{"compound": "EuIrGa2", "space_group": "Cmcm", "method": "DFT (r2SCAN)", "max. atomic moment [μB]": 6.71, "net magnetization [T]": 1.01, "magnitude of the spin polarization at the Fermi level [%]": 46, "min(E_non-FM) − EFM [meV per magnetic atom]": 9}
{"compound": "NpGa6", "space_group": "P4bm", "method": "DFT (r2SCAN)", "max. atomic moment [μB]": 3.74, "net magnetization [T]": 0.00, "magnitude of the spin polarization at the Fermi level [%]": 0.0, "min(E_non-FM) − EFM [meV per magnetic atom]": -38}
{"compound": "CoNi3As4", "space_group": "P63/mmc", "method": "DFT (r2SCAN)", "max. atomic moment [μB]": 0.46, "net magnetization [T]": 0.05, "magnitude of the spin polarization at the Fermi level [%]": 16, "min(E_non-FM) − EFM [meV per magnetic atom]": 0.0}
{"compound": "BaMnAs2", "space_group": "Pmm2", "method": "DFT (r2SCAN)", "max. atomic moment [μB]": 3.96, "net magnetization [T]": 0.00, "magnitude of the spin polarization at the Fermi level [%]": 0.0, "min(E_non-FM) − EFM [meV per magnetic atom]": -447}
{"compound": "NiMnCrO4", "space_group": "C2/c", "method": "r2SCAN+U", "max. atomic moment [μB]": 3.36, "net magnetization [T]": 0.79, "min(E_non-FM) − EFM [meV per magnetic atom]": -51}
{"compound": "Li2MnPt2", "space_group": "I4/mmm", "method": "DFT (r2SCAN)", "max. atomic moment [μB]": 4.07, "net magnetization [T]": 0.00, "magnitude of the spin polarization at the Fermi level [%]": 0.0, "min(E_non-FM) − EFM [meV per magnetic atom]": -62}
{"compound": "VNiAs", "space_group": "Pnma", "method": "DFT (r2SCAN)", "max. atomic moment [μB]": 1.80, "net magnetization [T]": 0.00, "magnitude of the spin polarization at the Fermi level [%]": 0.0, "min(E_non-FM) − EFM [meV per magnetic atom]": -71}
{"compound": "Rb2MnBr5", "space_group": "P4/mmm", "method": "r2SCAN+rVV10", "max. atomic moment [μB]": 3.76, "net magnetization [T]": 0.00, "min(E_non-FM) − EFM [meV per magnetic atom]": -21}
{"compound": "Cs2WF6", "space_group": "C2/m", "method": "DFT (PBE)", "max. atomic moment [μB]": 0.89, "net magnetization [T]": 0.00, "min(E_non-FM) − EFM [meV per magnetic atom]": -1}
{"compound": "Rb3NiO2(O2)2", "space_group": "P-1", "method": "r2SCAN+U", "max. atomic moment [μB]": 0.78, "net magnetization [T]": 0.00, "min(E_non-FM) − EFM [meV per magnetic atom]": -3}
{"compound": "CuBr2", "space_group": "C2/m", "lab value": "ordered moment = 0.39 μB (for Cu, 1.8 K, neutron powder diffraction)", "method": "HSE06+D3", "max. atomic moment [μB]": 0.56, "net magnetization [T]": 0.00, "min(E_non-FM) − EFM [meV per magnetic atom]": -14}
{"compound": "Na2TcI6", "space_group": "P-31m", "method": "r2SCAN+rVV10", "max. atomic moment [μB]": 2.23, "net magnetization [T]": 0.00, "min(E_non-FM) − EFM [meV per magnetic atom]": -22}